Simulation summary

Formula; Symmetry; Case; Theory; Remark; Result; observed
La4AgTe12; Cm; -; r2SCAN+rVV10; -; "ρ 6.63 g/cm3; ΔE vs. competing phases 25 meV atom⁻¹; cohesive energy (E_coh) 4.11 eV per atom; electronic DOS g(E_F) 0.19 per eV per atom"; -
LiNbO3-type ZnTiO₃; R3c; -; HSE06; -; calculated band-gap energy 4.7 eV; ZnTiO3 (R-3): band gap 3.1 eV
YOF; Pnma; -; PBE0; -; net spin moment 0.0 Bohr magnetons per atom; -
Ti16N15; P4/mmm; -; r2SCAN; -; calculated band-gap energy 0.0 eV; -
Ir2TeS3; Pnma; neutral Te vacancy; r2SCAN+rVV10; -; net moment change per monovacancy (ΔM_vac) 0.00 μ_B; -
ScI₂Cl; C2/m; substitutional Mg on the Sc site; derived from HSE06, and from the study of a defect (r2SCAN+rVV10, against HSE06's band edges, with one trapped carrier's self-interaction removed); -; distance from the dopant's acceptor transition level to the nearer of the VBM and CBM 0.74 eV; -
Ba4WO7; C2/c; (100) surface; r2SCAN; -; H₂ adsorption energy ΔE_ads in the molecular state from r2SCAN -0.13 eV; -
Cu4Hf7S16; R-3m; -; r2SCAN+rVV10; -; atomic volume 20 A^3/atom; -
LuTi₂Ni₄Pd₅; P4/mmm; -; r2SCAN; -; "shear modulus of elasticity 81 GPa; Young's modulus of elasticity 212 GPa"; -
α-Bi₂O₂(SeO₃); -; -; r2SCAN+rVV10; -; ΔE_f -1.3 eV per atom; formation enthalpy -884.5 kJ/mol, or -1.146 eV/atom (298.15 K, determinations scatter widely, none recommended, decomposition vapour pressure)
Zr₂NTe₂; P3̄m1; -; r2SCAN; -; net spin moment 0.0 Bohr magnetons per atom; -
K₂LiGdH₆; Fm3̄m; -; PBEsol ΔSCF, scaled to measurement; in a strongly distorted host; estimated energy of the first Ce³⁺ 4f–5d absorption band 2.16 eV; -
Hg2Co12Si16O41Cl8; Cm; -; r2SCAN+U+rVV10; -; "shear modulus of elasticity 28 GPa; Young's modulus of elasticity 71 GPa"; -
HfNiPd; P4/nmm; neutral Ni vacancy; r2SCAN; -; net moment change per monovacancy (ΔM_vac) 0.00 μ_B; -
MgZn₂Be₃S₆; Pc; -; r2SCAN; -; "shear modulus of elasticity 43 GPa; Young's modulus of elasticity 110 GPa"; -
FeNi3Si4; R3; -; r2SCAN; -; "largest local moment 0.73 μ_B; net magnetization 0.00 T; magnitude of the spin polarization at the Fermi level 0.00 %; energy advantage of parallel spin alignment over the best alternative arrangement -5 meV per magnetic atom"; -
Sr5Pt2CuAgSb4Cl2; P2/m; -; r2SCAN+rVV10; -; "ρ 6.38 g/cm3; ΔE vs. competing phases 26 meV atom⁻¹; cohesive energy (E_coh) 4.20 eV per atom; electronic DOS g(E_F) 0.35 per eV per atom"; -
MgFeIr₂; Fm3̄m; -; r2SCAN; -; "ρ 13.83 g/cm3; ΔE vs. competing phases 16 meV atom⁻¹; cohesive energy (E_coh) 5.44 eV per atom; electronic DOS g(E_F) 0.32 per eV per atom"; -
CaSnF₆; R3̄; -; r2SCAN; -; atomic volume 17 A^3/atom; -
Ba₅SiB₂N₆; Imm2; -; r2SCAN+rVV10; -; B_0 68 GPa; -
La₂Lu₃YMoSb₂; P6̄m2; -; r2SCAN; -; ΔE_f -0.7 eV per atom; -
Ti₃CuAu₂; Pmma; neutral Cu vacancy, Cu-rich conditions; r2SCAN; -; E_form 1.8 eV; -
TcSi₂₃O₄₈; C2; -; r2SCAN; -; atomic volume 13 A^3/atom; -
La₂ThTa₂N₆; I4/mmm; -; r2SCAN; -; surface energy of the most stable facet and termination 1.21 J/m^2; -
Y11Ta4TcO28; P1; -; r2SCAN; -; "shear modulus of elasticity 88 GPa; Young's modulus of elasticity 223 GPa"; -
YGeTe₃; P3̄1m; -; r2SCAN; -; B_0 16 GPa; -
PdAlO₄; I4₁md; -; r2SCAN; -; calculated band-gap energy 0.0 eV; -
Ba₃NiZn₂; Cmcm; -; r2SCAN; -; B_0 12 GPa; -
NaBa3CuTe4; R3m; -; r2SCAN; -; atomic volume 38 A^3/atom; -
Mg₃In₄Ga; I4/mmm; -; r2SCAN; -; B_0 47 GPa; -
Cd₂ZnTe₃; Cc; -; r2SCAN+rVV10; -; "hydrogenic donor binding energy 12.3 meV; effective Bohr radius of a hydrogenic donor 55.3 Å; static relative permittivity ε_r screening a point charge 10.5"; -
Au₂Ti₆N₅; P4/mmm; (001)-oriented surface; r2SCAN; -; surface energy per unit area 0.4 J/m^2; -